In2Ga6AsPSb6 in Imm2, #44
functional: hybrid DFT (HSE06)
formation energy: -0.3 eV/atom

IrRhNi2Al4 in P4/mmm, #123
functional: DFT (LDA)
remark: doubtful: it includes the strain energy of another functional's geometry
formation energy: -0.8 eV/atom

RuRhNiAl3 in P4mm, #99
functional: DFT (LDA)
formation energy: -0.8 eV/atom

RuAg6Pd2 in Immm, #71
functional: TM
remark: doubtful: it includes the strain energy of another functional's geometry
formation energy: 0.2 eV/atom

Rb2K2OBr2 in I4/mmm, #139
functional: DFT (r2SCAN)
formation energy: -1.7 eV/atom

Pb4Se3Te in Fmmm, #69
functional: DFT-PBEsol
formation energy: -0.5 eV/atom

GaAl3PSb3 in Amm2, #38
functional: MACE-MPA-0 (machine-learned potential)
formation energy: -0.2 eV/atom

HfTiSe3Te in Pm, #6
functional: r²SCAN+D3(BJ)
formation energy: -1.3 eV/atom

KNaZnO2 in C2/c, #15
functional: DFT (r2SCAN)
formation energy: -1.5 eV/atom

titanium aluminide (TiAl) in R-3m, #166
functional: SevenNet-0 (machine-learned potential)
formation energy: -0.2 eV/atom
expt.: TiAl (P4/mmm): formation enthalpy -72.7 kJ/mol

Fe5Co3Ni2 in C2/m
functional: DFT-PBEsol
formation energy: 0.0 eV/atom

D1a WNi4
functional: DFT-PBEsol
formation energy: -0.1 eV/atom